Calculated properties

Within DFT-PBEsol, a free-standing 2D crystal of SbVSe4 (uniaxial strain of -1.6% in the sheet plane, transverse to the shortest primitive vector) (remark: doubtful) is found to have a DOS spin polarization near EF of 22.86 %.

K2NiF4-type Ba2RuO4 in I4/mmm was studied in DFT-PBE (remark: doubtful), where its DOS spin polarization near EF equals -5.29 %.

Within DFT-PBE, VHfCN in P4/mmm ((001) biaxial strain, ε = +1%) (remark: doubtful) is found to have a DOS spin polarization near EF of 17.75 %, a max. atomic spin moment ms of 0.315 μ_B and an energy relative to the unstrained structure of 3.832 meV per atom.

Within DFT-PBE, LaMn2Si2 in I4/mmm (+1.5% strain applied along the [110] axis) is found to have a DOS spin polarization near EF of -18.10 %, a max. atomic spin moment ms of 1.943 μ_B, an energy relative to the unstrained structure of 2.244 meV per atom and a tension-positive uniaxial stress of 2.814 GPa. Experiment gives unstrained LaMn2Si2 (I4/mmm) an ordered moment of 2.74 μB (for Mn, 4.2 K, neutron powder diffraction).